First-principles data

| Compound | Space group | System | observed | Functional | Result |
|---|---|---|---|---|---|
| LiCaBi | #62 | - | - | DFT-HSE06 | calculated minimum direct energy gap 1.03 eV |
| CaMnO<sub>2</sub> | #166 | - | - | DFT-r2SCAN | magnetic moment per atom 0.00 μB/atom |
| Os<sub>2</sub>HfSn | #225 | compare: mixture | - | BEEF-vdW against the same mixture | BEEF-vdW decomposition energy ΔE<sub>d</sub> (compound minus competing-phase mixture) 97 meV atom⁻¹ |
| Ni<sub>2</sub>ZnGa | #123 | - | - | DFT-r2SCAN | modulus of rigidity 40 GPa; Young's modulus 110 GPa |
| KPbFe<sub>2</sub>O<sub>3</sub>F<sub>3</sub> | #7 | transition: Néel | - | r²SCAN+U fit to orders, Monte Carlo | Néel temperature from energy mapping 601 K |
| orthorhombic barium vanadium sulfide | #36 | double counting: following, kelvin: 600 | - | PBEsol+DMFT at 600 K, paramagnetic | E<sub>g</sub> (DMFT, paramagnetic) 0.0 eV; DMFT mass enhancement 2.8; electronic specific heat coefficient γ per formula unit from dynamical mean-field theory 33.9 mJ/(mol K²); largest long-lived local moment along one axis in paramagnetic DMFT 0.9 Bohr magnetons; largest equal-time local moment ⟨m_z²⟩^(1/2) from dynamical mean-field theory (DMFT) 1.85 Bohr magnetons |
| ZnMo2Re2S8 | Imm2 | - | - | DFT-HSE06 | calculated minimum direct energy gap 2.05 eV |
| MnAu | #31 | - | MnAu (phase not stated): band gap = 0 eV (metallic, no gap) | DFT-r2SCAN | calculated E<sub>g</sub> 0.00 eV |
| AgBiP<sub>2</sub>S<sub>6</sub> | #146 | - | AgBiP2S6 (P-1): band gap = 1.7 eV (powder, 295 K, diffuse reflectance) | DFT-HSE06 | calculated E<sub>g</sub> 2.65 eV |
| LaGa<sub>2</sub>Ge<sub>2</sub> | #164 | - | - | DFT-r2SCAN | density ρ 6.17 g/cm^3; ΔE vs. competing phases 33 meV atom⁻¹; cohesive energy 3.97 eV atom⁻¹; electronic density of states at the Fermi level N(E<sub>F</sub>) 0.34 per eV per atom |
| Ca<sub>2</sub>TiSiO<sub>6</sub> | #14 | - | - | DFT-HSE06 | magnetic moment per atom 0.00 μB/atom |
| NaBeP | P63/mmc | - | - | DFT-r2SCAN | formation energy from the elements -0.59 eV atom⁻¹ |
| LuWN<sub>3</sub> | #26 | - | - | r²SCAN+rVV10 | formation energy from the elements -1.23 eV atom⁻¹ |
| CNS2F5 | P-1 | - | - | r²SCAN+D4 | density ρ 2.29 g/cm^3; ΔE vs. competing phases 325 meV atom⁻¹ |
| Ba4Fe4O11 | Amm2 | - | - | r²SCAN+U | formation energy from the elements -2.27 eV atom⁻¹ |
| monoclinic GeP | C2/m | - | - | DFT-r2SCAN | modulus of rigidity 20 GPa; Young's modulus 47 GPa |
| Li<sub>3</sub>BaCuSe<sub>3</sub> | #67 | - | - | DFT-HSE06 | calculated minimum direct energy gap 1.93 eV |
| YBiCr<sub>2</sub>O<sub>8</sub> | #22 | - | - | r²SCAN+U | Li intercalation capacity 50 mAh/g; average lithium insertion voltage 2.67 V |
| (C<sub>2</sub>H<sub>3</sub>N)<sub>2</sub>(Br<sub>2</sub>) | #12 | - | - | vdW-DF2 | density ρ 1.94 g/cm^3 |
| CsReON2 | Pbcm | - | - | DFT-r2SCAN | formation energy from the elements -0.85 eV atom⁻¹ |
| VTcI<sub>6</sub> | #84 | - | - | r²SCAN+rVV10 | highest magnetic moment on any atom 2.35 Bohr magnetons; saturation magnetization 0.00 T; FM stabilisation energy against the most favourable competing order -151 meV per magnetic atom |
| NaLiS | #189 | - | - | DFT-r2SCAN | magnetic moment per atom 0.00 μB/atom |
| Li<sub>2</sub>SrCa<sub>2</sub>O<sub>4</sub> | #194 | - | - | DFT-r2SCAN | density ρ 3.60 g/cm^3; ΔE vs. competing phases 47 meV atom⁻¹; cohesive energy 4.98 eV atom⁻¹ |
| Y<sub>4</sub>MgPt<sub>4</sub>Sn | #127 | - | - | DFT-r2SCAN | magnetic moment per atom 0.00 μB/atom |
| NbF3 | Pm-3m | - | density = 4.02 g/cm³ | DFT-PBE | density ρ 3.46 g/cm^3; ΔE vs. competing phases 204 meV atom⁻¹; cohesive energy 5.28 eV atom⁻¹; electronic density of states at the Fermi level N(E<sub>F</sub>) 0.56 per eV per atom |
| tolbachite (CuCl2) | C2/m | - | ordered moment = 0.5 μB (for Cu, at 2 K, by neutron diffraction, on a powder) | r²SCAN+rVV10 | highest magnetic moment on any atom 0.57 Bohr magnetons; saturation magnetization 0.00 T; FM stabilisation energy against the most favourable competing order -11 meV per magnetic atom |
| Ho<sub>3</sub>Pt<sub>4</sub>Al<sub>4</sub> | #71 | - | - | DFT-PBE | formation energy from the elements -1.13 eV atom⁻¹ |
| LaBiO<sub>2</sub>Cl<sub>2</sub> | #129 | - | - | r²SCANh | volume per atom 19.2 A^3/atom |
| Fe<sub>3</sub>MoN<sub>4</sub> | #221 | - | - | DFT-r2SCAN | volume per atom 9.5 A^3/atom |
| NaRh<sub>2</sub>AsO<sub>6</sub> | #12 | - | - | DFT-r2SCAN | magnetic moment per atom 0.00 μB/atom |
| Li2BeH4 | R-3 | - | - | a fit to the RPA's screening (on r²SCAN's bands) | reciprocal screening length 1.05 Å⁻¹ |
| VOF | P42/m | - | - | DFT-PBE | modulus of rigidity 66 GPa; Young's modulus 171 GPa |